DFT results

PBEsol predicts that the half-Heusler TiNiSi(110) surface (9.8 Å slab) has an ionization energy of 4.16 eV.

PBE gives the (010) surface of Al2GeSiO7 (Cm) (11.8 Å film) an ionization energy of 6.99 eV.

HSE06@PBE predicts that the (11-20) surface of InAl2P2As (P3m1) (4.0 Å film) has an ionization energy of 6.12 eV.

LDA predicts that the (010) facet of MgLa$_2$TiO$_6$ (magnesium lanthanum titanium oxide) (P2$_1$/c, monoclinic) (11.1 Å slab) has an ionization energy of 6.09 eV.

PBEsol predicts that the In$_3$Ga$_2$P$_3$As$_2$(11-20) surface (R3m, rhombohedral) (8.2 Å slab) has an ionization energy of 5.13 eV.

HSE06@PBE gives the BiSeCl(001) surface (Pnma, orthorhombic) (15.0 Å slab) an ionization energy of 6.37 eV.

r²SCAN+D3(BJ) gives the (10-11) surface of ilmenite-type LiNbO3 (R-3) (13.0 Å film) an ionization energy of 7.69 eV.

PBE0@PBE gives the sphalerite ZnTe(110) surface (13.0 Å slab) an ionization energy of 6.03 eV. In experiments on it, the ionisation energy is 5.76 eV ((110) face).

HSE06 predicts that an isolated sheet of Pb$_3$SnO$_4$ (lead tin oxide) (Pm, monoclinic) (layer count 1) (remark: doubtful) has an ionization energy of 5.56 eV.

revPBE+D3(BJ) predicts that the (10-10) surface of LiAgF2 (R-3m) (5.1 Å film) has an ionization energy of 5.64 eV.

HSE06@PBE predicts that a thin (110)-oriented layer of MgO (magnesium oxide) (slab thickness of about 8 Å) has an ionization energy of 6.78 eV.

PBE predicts that the alpha-cristobalite GeO$_2$(100) surface (10.0 Å slab) has an ionization energy of 8.14 eV.

revPBE+D3(BJ) gives the KNaGeF$_6$(110) surface (F-43m, cubic) (11.7 Å slab) an ionization energy of 8.21 eV.

SCAN predicts that the InAlSbBi(11-20) surface (R3m, rhombohedral) (6.9 Å slab) has an ionization energy of 4.72 eV.

HSE06 predicts that the Al$_5$P$_2$As$_3$(100) surface (I-4m2, tetragonal) (5.9 Å slab) has an ionization energy of 5.87 eV.

revPBE+D3(BJ) gives the cubic ZnSe(110) surface (12.0 Å slab) an ionization energy of 5.56 eV. Measurements on it find an ionisation energy of 6.82 eV ((110) face, photothreshold).